PW91 run on MgLu₂TiO₆ [No. 123] finished: calculated minimum direct band gap = 2.466 eV
HSE06@PBE run on GaAlO₃ [No. 146] finished: calculated minimum direct band gap = 5.393 eV [measured: GaAlO3 (alloy, R-3c): band gap = 6.45 eV (film, XPS energy-loss onset)]
HSEsol run on TiSi2O6 [C222] finished: calculated minimum direct band gap = 5.929 eV
PBEsol run on GeZrO4 [P21/m] finished: calculated minimum direct band gap = 3.835 eV
PBEsol run on Y₃AlO₆ [No. 8], +1.5% [100]/[010] shear strain finished: calculated minimum direct band gap = 3.197 eV
GW (G0W0@PBE) run on tricalcium diphosphide [No. 164], -2% strain applied along the [11-20] axis finished: calculated minimum direct band gap = 2.742 eV
SCAN run on BaPbTi₂O₆ [No. 123], keeping the BaPbHf₂O₆ lattice finished: calculated minimum direct band gap = 1.999 eV
HSE06@PBE run on SnSi₅C₆ [No. 156], ε_biax = +1.2% in the (0001) plane finished: calculated minimum direct band gap = 3.580 eV
PBEsol run on ZrO2 [Pca21], +0.75% uniaxial strain along [001] finished: calculated minimum direct band gap = 3.798 eV [measured: unstrained ZrO2 (monoclinic, P21/c): smallest direct gap = 5.3 eV (electron energy loss spectroscopy)]
AM05 run on hafnium(IV) oxide [No. 137], ε_biax = +4.5% in the (001) plane finished: calculated minimum direct band gap = 3.759 eV [measured: unstrained HfO2 (phase not stated): smallest direct gap = 5.9 eV]
HSE06 run on SiSn [C2/c], -1% biaxial strain in the (001) plane finished: calculated minimum direct band gap = 1.124 eV
HSE06 run on CdZrCSe [No. 156], -1% strain applied along the [0001] axis finished: calculated minimum direct band gap = 1.787 eV